Simulation summary

Compound; Symmetry; System; Method; Remark; Result; experimental value
B1 sodium bromide; -; +2% uniaxial strain along [001]; GW (G0W0 from LDA); -; theoretical smallest direct gap 6.497 eV; unstrained NaBr (Fm-3m): band gap 7.1 eV
orthorhombic Mo₂Ta; Fmmm; -; EAM (force field); -; volume 16.3 Å³ per atom; -
MoPt2-type Pt₂V; Immm; -; DFT (LDA); -; volume 13.9 Å³ per atom; volume 14.39 Å³/atom (diffraction)
wurtzite aluminum nitride; P6₃mc; at 10 GPa; DFT-PBEsol; without LO-TO splitting; highest zone-center phonon frequency 753 cm⁻¹; AlN (F-43m): highest zone-centre phonon 646 cm⁻¹ (film, infrared spectroscopic ellipsometry)
palladinite (palladium oxide); -; -; PET-OMAD-S (machine-learned potential); without LO-TO splitting; highest zone-center phonon frequency 623 cm⁻¹; highest zone-centre phonon 651 cm⁻¹ (B1g, highest of Raman-active modes only, Raman scattering)
Nb2AlC MAX phase; P63/mmc; -; DFT-r2SCAN; -; resistivity at 300 K 16.1 μΩ cm; resistivity 39 μΩ cm (211 MAX phase, 300 K)
hcp magnesium; P6₃/mmc; -; DFT-r2SCAN; -; resistivity at 300 K 4.2 μΩ cm; resistivity 4.46 μΩ cm (298 K, 99.80% pure)
tetragonal C₂NbTi; P4/nmm; 2 + 2 superlattice; DFT-PBE; -; density of states within about 0.4 eV of the Fermi level 0.304 states/eV per atom; -
B2 nickel monoaluminide; -; -; DFT-PBEsol; -; bulk modulus 173 GPa; bulk modulus 166 GPa
rock-salt lithium fluoride; -; -; DFT-r2SCAN; -; volume 7.9 Å³ per atom; volume 8.17 Å³/atom (diffraction)
tetragonal B₂PSb; P4̄m2; -; PET-OMAD-S (machine-learned potential); -; "shear modulus (Hill average) 91.17 GPa; Young's modulus (Hill average) 221.8 GPa; highest zone-centre vibration of the computed cell 727.0 cm⁻¹; energy of mixing from BP and BSb in the F-43m structure 117.3 meV/atom; Poisson's ratio (Hill average) 0.216; longitudinal speed of sound in a polycrystal 7.073 km/s"; -
rhombohedral GaInN₂; R3m; -; DFT-HSE06; -; theoretical smallest direct gap 1.302 eV; In0.5Ga0.5N (alloy, wurtzite, P63mc): band gap 1.75 eV (film, 295 K, optical absorption)
HfB; Fm-3m; on the lattice of HfC; DFT-PBEsol; -; "mean distance to the nearest neighbour 2.305 Å; mean distance from the B site to its 6 nearest neighbours 2.305 Å"; -
rhombohedral cadmium chloride; R3̄m; at 6 GPa; PBE+D3; -; volume 21.6 Å³ per atom; CdCl2 (R-3m) at ambient pressure: volume 24.94 Å³/atom (diffraction)
zinc-blende boron phosphide; -; -4.5% biaxial strain in the (111) plane; PET-MAD-S 1.6 (machine-learned potential); -; "energy relative to the unstrained cell 73.73 meV/atom; mean in-plane stress, positive in tension -24.39 GPa"; -
IrAu; P-6m2; -; BLYP; -; net magnetic moment 0.17 μB per atom; -